Computed values

When NbSi3C2Ge2 [No. 156] (under 15 GPa) is calculated with PET-OMat-S (machine-learned potential), the average volume per atom is 13.2 Å^3/atom.
We ran GGA-PBEsol on Cs2TeI6 [Fm-3m] (+1.2% shear strain between [110] and [001]) (remark: without LO-TO splitting) and found that its top zone-centre optical mode is 163 1/cm.
We ran PET-OMat-S (machine-learned potential) on FePd [No. 12] (remark: without LO-TO splitting) and found that its top zone-centre optical mode is 247 1/cm.
We ran HSE06@PBE on MgCd3Zn4O8 [P3m1] and found that its computed band gap is 1.92 eV.
We ran DFT-LDA on rutile SnO2 ((001) in-plane biaxial strain of +1.5%) and found that its average volume per atom is 12.0 Å^3/atom. When unstrained SnO2 (P42/mnm) is measured, the volume is 11.92 Å³/atom (diffraction).
We ran DFT-LDA on NaLaZr2O6 [No. 121] and found that its average volume per atom is 13.1 Å^3/atom.
We ran rigid-ion Morse (force field) on Sn3SiO8 [No. 148] and found that its average volume per atom is 10.3 Å^3/atom.
When CdSnAl4O8 [C2/m] is calculated with GGA-PBEsol, the computed lowest direct bandgap is 1.296 eV.
When InB3Sb4 [Pm] is calculated with PET-MAD-S 1.6 (machine-learned potential), the average volume per atom is 21.6 Å^3/atom.
When Mg2ZnO3 [No. 164] is calculated with BLYP, the computed lowest direct bandgap is 2.959 eV.
We ran HSE06@PBE on an atomically thin sheet of GeSb2Se2Te2 (-2% in-plane uniaxial strain perpendicular to the shortest lattice vector) and found that its computed band gap is 0.85 eV.
We ran LAK on rutile GeO2 and found that its average volume per atom is 9.6 Å^3/atom. Measurements on it find a volume of 9.20 Å³/atom (diffraction).
When FeNi2Ge [No. 123] ((001) in-plane biaxial strain of +2%) is calculated with GGA-PBEsol (remark: not the ground state), the lattice strain perpendicular to the (001) planes is -1.912 %.
We ran DFT-LDA on NaAgCl2 [No. 164] and found that its harmonic average of the effective mass of holes over crystal directions is 1.209 m0 and its ΔE relative to the P3m1 configuration is -2.235 meV/atom.
When BaSr2Sn3O9 [P4/mmm] (+2.4% uniaxial strain along [110]) is calculated with PET-OMAD-S (machine-learned potential), the average volume per atom is 13.8 Å^3/atom.
When Ge8S3Se3Te2 [No. 6] is calculated with DFT-LDA (remark: doubtful: it includes the strain energy of another functional's geometry), the E_f is -0.19 eV per atom.
When Al4AsSb3 [No. 121] ((001) in-plane biaxial strain of +2.4%) is calculated with GGA-PBEsol (remark: doubtful), the total (electronic + ionic) dielectric constant is 13.5.
When BaPbHf2O6 [P4/mmm] is calculated with GGA-PBEsol, the polycrystalline shear modulus in the Voigt-Reuss-Hill approximation is 98.55 GPa, the isotropic Young's modulus in the Voigt–Reuss–Hill (VRH) scheme is 249.5 GPa, the elastic tensor component C11 is 350.5 GPa, the elastic tensor component C12 is 92.87 GPa and the elastic tensor component C13 is 89.18 GPa.
We ran GGA-PBE on HfRuPtSi2 [No. 119] and found that its density of states within about 0.2 eV of the Fermi energy is 0.365 states/eV per atom, its polycrystalline shear modulus in the Voigt-Reuss-Hill approximation is 86.48 GPa, its isotropic Young's modulus in the Voigt–Reuss–Hill (VRH) scheme is 226.6 GPa, its elastic tensor component C11 is 303.0 GPa, its elastic tensor component C12 is 151.9 GPa and its elastic tensor component C13 is 132.7 GPa.
We ran GGA-PBEsol on HfTi3Si4 [No. 47] ((010) in-plane biaxial strain of -1%) and found that its average volume per atom is 14.7 Å^3/atom.
We ran GGA-PBEsol on ErHfC4 [No. 47] (biaxially strained by +1.5% in the (010) plane, cell otherwise fixed) and found that its magnetization M is 0.39 μB per atom.
When Sr4IrCrO8 [Cmmm] is calculated with r²SCAN, the magnetization M is 0.07 μB per atom.
When MgZnO2 [No. 123] (uniaxial [110] strain of -1.5%) is calculated with GGA-PBEsol, the total (electronic + ionic) dielectric constant is 16.1.
We ran MACE-MPA-0 (machine-learned potential) on La2FeScO6 [No. 123] and found that its minimum optical phonon frequency ω_min at the Γ point (imaginary modes negative) is -131.4 1/cm.